1. In2SeS5 (P1): r2SCAN+D3(BJ) reciprocal of the direction-averaged inverse hole effective mass 1.396 m_0, maximum zone-centre phonon frequency ω_max of the modelled cell 474.6 cm^-1, mixing enthalpy with respect to P1 InSe₃ and P1 InS₃ -3.113 meV/atom
2. BeCd₃S₂Se₂ (R3m, No. 160): GW (G0W0 from r2SCAN) computed smallest valence-to-conduction band gap at the same k-point 1.947 eV
3. Li₂ReCl₆ (lithium rhenium chloride) (R3̄, No. 148): rVV10 V/N 21.4 Å³/atom
4. YPdAgGe₂ (yttrium palladium silver germanide) (I4̄m2, No. 119): MACE-MPA-0 (machine-learned potential) bulk modulus B0 93 GPa
5. ScTaO4 (I41md): G0W0+BSE binding energy of the lowest Q = 0 exciton 0.543 eV, lowest bright exciton energy 5.076 eV, real part of the complex refractive index at 589 nm with excitonic effects 2.237
6. InGaN₂ (indium gallium nitride) (R3m, No. 160), at 8 gigapascals: SCAN computed bandgap 0.59 eV; vs expt.: In0.5Ga0.5N (alloy, wurtzite, P63mc): band gap = 1.75 eV (film, 295 K, optical absorption)
7. RbTaOI₄ (C2, No. 5): r2SCAN+D3(BJ) density 5.530 g/cc, mean nearest-neighbour (NN) spacing 2.621 Å, lattice parameter a 14.64 Å, unit cell dimension b 4.002 Å, unit cell dimension c 8.482 Å, lattice parameter β (conventional cell) 107.3 deg
8. Lu₂CoNi₃ intermetallic (R3̄m, No. 166): DFT (LDA) DOS near EF (about ±0.2 eV) 1.072 states/eV per atom, degree of spin polarisation around EF -23.70 %, largest local magnetic moment (spin contribution) 0.401 μ_B
9. Cs2LiIrBr6 (P-3m1): DFT (PBEsol) static k value 7.8
10. Cu₂TeBr₆ (R3̄, No. 148): optPBE-vdW (remark: without LO-TO splitting) highest optical phonon frequency at Γ 188 cm^-1
11. Lu₃SeS₂ (P3̄m1, No. 164): DFT (r2SCAN) density 9.158 g/cc, mean nearest-neighbour (NN) spacing 2.689 Å, lattice parameter a 3.851 Å, unit cell dimension c 9.429 Å, mean distance d_avg of the 6 nearest atoms from the Lu site 2.725 Å
12. Hf₂V₃Mn intermetallic (R3̄m, No. 166): DFT (PBEsol) DOS near EF (about ±0.2 eV) 1.225 states/eV per atom, modulus of rigidity (Hill average) 46.99 GPa, modulus of elasticity (Hill average) 129.5 GPa, single-crystal elastic constant C11 236.3 GPa, single-crystal elastic constant C12 136.6 GPa, single-crystal elastic constant C13 149.0 GPa
13. PtNi₃O₆ (platinum nickel oxide) (R3, No. 146): DFT (PBEsol) (remark: without LO-TO splitting) highest optical phonon frequency at Γ 603 cm^-1
14. Sc₂CoGa intermetallic (P4/mmm, No. 123): DFT (r2SCAN) DOS near EF (about ±0.4 eV) 0.438 states/eV per atom, degree of spin polarisation around EF 19.16 %, largest local magnetic moment (spin contribution) 1.486 μ_B
15. Ca₂AgAl₇ intermetallic (P4mm, No. 99): SG4 V/N 20.3 Å³/atom
16. Ba₂MnTeO₆ (Fm3̄m, No. 225): WC (remark: not the ground state) largest local magnetic moment (spin contribution) 4.299 μ_B; vs expt.: ordered moment = 4.34 μB (for Mn, 2.1 K, neutron powder diffraction)
17. orthorhombic germanium monosulfide, uniaxial strain ∥ [001]: +0.8%: r2SCANh computed bandgap 1.85 eV; vs expt.: unstrained GeS (Pnma): band gap = 1.59 eV (single crystal, room-temperature absorption)
18. MgMn₃STe₃ (Amm2, No. 38): WC (remark: not the ground state; doubtful: it includes the strain energy of another functional's geometry) heat of formation -0.17 eV per atom
19. PdNiGe (palladium nickel germanide) (P4/nmm, No. 129), uniaxial strain ∥ [001]: +0.5%: DFT (LDA) V/N 13.0 Å³/atom
20. Cs₅AgCl₄ (cesium silver chloride) (I4/mmm, No. 139): r2SCAN-L reciprocal of the direction-averaged inverse hole effective mass 0.595 m_0
21. YLu2F3Br6 (C2/m): rVV10 V/N 27.7 Å³/atom
22. Ca₂AuB (calcium gold boride) (R3m, No. 160): DFT (LDA) (remark: doubtful) out-of-plane (c-axis) ρλ product 35.86 10⁻¹⁶ Ω m²
23. SrMg₂H₆ (strontium magnesium hydride) (P3̄1m, No. 162): DFT (LDA) (remark: doubtful) reciprocal of the direction-averaged inverse hole effective mass 0.816 m_0
24. CaVZnF6 (P312): CAM-B3LYP V/N 13.3 Å³/atom
25. Li₂Ga intermetallic (Cmcm, No. 63): DFT (r2SCAN) V/N 15.3 Å³/atom; vs expt.: volume = 15.83 Å³/atom (diffraction)
26. MgHgTe2 (Pmn21): AM05 computed smallest valence-to-conduction band gap at the same k-point 0.391 eV
27. zinc telluride (ZnTe) (F4̄3m, No. 216): DFT (r2SCAN) (remark: doubtful) orientation-averaged phonon thermal conductivity at 300 K 19.87 W/(m K), Tr(κL)/3 at 300 K with zero isotopic mass variance 20.81 W/(m K); vs expt.: thermal conductivity = 0.18 W/(cm K) (cubic, 300 K)
28. C40 VSi2 (P6222): mBEEF V/N 12.4 Å³/atom; vs expt.: volume = 12.82 Å³/atom (diffraction)
29. H₆O₂ICl (R3m, No. 160): RPA@r2SCAN heat of formation -0.76 eV per atom
30. ScPd₂Zn intermetallic (P4/mmm, No. 123): PET-OMat-S (machine-learned potential) modulus of rigidity (Hill average) 24.53 GPa, modulus of elasticity (Hill average) 68.86 GPa, single-crystal elastic constant C11 141.7 GPa, single-crystal elastic constant C12 99.97 GPa, single-crystal elastic constant C13 110.8 GPa, single-crystal elastic constant C33 145.4 GPa
31. K₂Pd₂PtTe₄ (potassium palladium platinum telluride) (C2/m, No. 12): hybrid DFT (HSE06) computed bandgap 1.01 eV
32. GaAl₂B₂Sb₅ (R3m, No. 160): DFT (PBEsol) (remark: without LO-TO splitting) highest optical phonon frequency at Γ 564 cm^-1